HISS run on UAuSb2 in P4/nmm (remark: not the ground state) finished: net magnetic moment μ = 0.56 μB per atom [observed: saturation moment per atom = 0.2 μB (1.9 K, spontaneous magnetization)]
r2SCAN meta-GGA run on VMn3Se6 in R-3, -1.6% biaxial strain in the (0001) plane finished: net magnetic moment μ = 1.40 μB per atom
r2SCAN meta-GGA run on orthorhombic perovskite ScVO3 finished: net magnetic moment μ = 0.40 μB per atom
PBEsol+SOC run on CoCu5 in P2/m finished: net magnetic moment μ = 0.21 μB per atom
mBEEF run on TiFe4Zn in F-43m, No. 216, +0.8% equibiaxial strain in (110) (remark: doubtful) finished: net magnetic moment μ = 1.07 μB per atom
rev-vdW-DF2 run on VWS3Se in R3m, No. 160, cell parameters taken from NbWS3Se finished: net magnetic moment μ = 0.13 μB per atom
r²SCAN+rVV10 run on TiCoPtAl in F-43m, No. 216, uniaxial strain ∥ [001]: +1.2% finished: net magnetic moment μ = 0.50 μB per atom
SOGGA run on TlRhCrO6 in P312, No. 149 finished: net magnetic moment μ = 0.00 μB per atom
r2SCAN meta-GGA run on MnCoPtAu6 in Cm finished: net magnetic moment μ = 0.73 μB per atom
HSE06 hybrid DFT run on Zr2IrCo in R-3m, No. 166, +1.5% shear, axes [110] and [001] finished: net magnetic moment μ = 0.00 μB per atom
DFT (PBEsol) run on Lu2V2O7 in Fd-3m, No. 227, cell parameters taken from Lu2Zr2O7 finished: net magnetic moment μ = 0.18 μB per atom [observed: unstrained Lu2V2O7 (pyrochlore, Fd-3m): saturation moment per atom = 0.169 μB (4.2 K)]
DFT (PBEsol) run on TiTaCo4Ir2 in Pmm2, No. 25 finished: net magnetic moment μ = 0.09 μB per atom
MS1 run on TiCrNb2C4 in C2/m, No. 12 finished: net magnetic moment μ = 0.26 μB per atom
HSE06 hybrid DFT run on Pt3AlNi4 in Pmm2 finished: net magnetic moment μ = 0.53 μB per atom
HSE06 hybrid DFT run on PuGe in Pnma, +1.5% biaxial strain in the (100) plane finished: net magnetic moment μ = 2.91 μB per atom
r2SCAN meta-GGA run on Cr2NiZn in P4/mmm finished: net magnetic moment μ = 0.00 μB per atom
DFT (PBEsol) run on SrSn2NiF8 in P2/m, No. 10, cell parameters taken from SrCo2NiF8 finished: net magnetic moment μ = 0.17 μB per atom
r2SCAN meta-GGA run on W2MnPtNi2 in P4mm, No. 99, +0.8% equibiaxial strain in (100) finished: net magnetic moment μ = 0.00 μB per atom
TASK run on AgMnO2 in P-1, No. 2 finished: net magnetic moment μ = 0.00 μB per atom
DFT-LDA run on TiFe2In in P4/mmm, No. 123, spin spiral, turn angle 90° finished: net magnetic moment μ = 0.00 μB per atom
DFT (PBEsol) run on μ-Nb6Fe7 in R-3m, No. 166 finished: net magnetic moment μ = 0.55 μB per atom
mBEEF run on SrRuFeO6 in P-31c, No. 163, -4.5% equibiaxial strain in (0001) finished: net magnetic moment μ = 0.67 μB per atom
SCAN+rVV10 run on CdMnSSe in Pmm2, spins alternating (110) planes finished: net magnetic moment μ = 0.00 μB per atom
PBEsol+SOC run on vanadium ditelluride (VTe2) in P-6m2, No. 187 finished: net magnetic moment μ = 0.31 μB per atom
r2SCAN meta-GGA run on Ru2CoPtNi2 in P4mm, No. 99 finished: net magnetic moment μ = 0.46 μB per atom
PBE+U run on EuHgGe in Imm2, No. 44 finished: net magnetic moment μ = 2.38 μB per atom
rVV10 run on MnGeO4 in C2/m finished: net magnetic moment μ = 0.50 μB per atom
LDA+U run on H4CuO2F2 in C2/m, No. 12 finished: net magnetic moment μ = 0.11 μB per atom
DFT (PBEsol) run on Mn7Ru in I4/mmm finished: net magnetic moment μ = 0.12 μB per atom
rVV10 run on C10H2CuF12O4 in P-1, at 1 GPa finished: net magnetic moment μ = 0.03 μB per atom
HSE06 hybrid DFT run on Gd3Ga5O12 garnet finished: net magnetic moment μ = 1.05 μB per atom
BEEF-vdW run on Zr4Ir4FeCoNi2Al4 in I-42m, No. 121, +4.5% equibiaxial strain in (001) finished: net magnetic moment μ = 0.09 μB per atom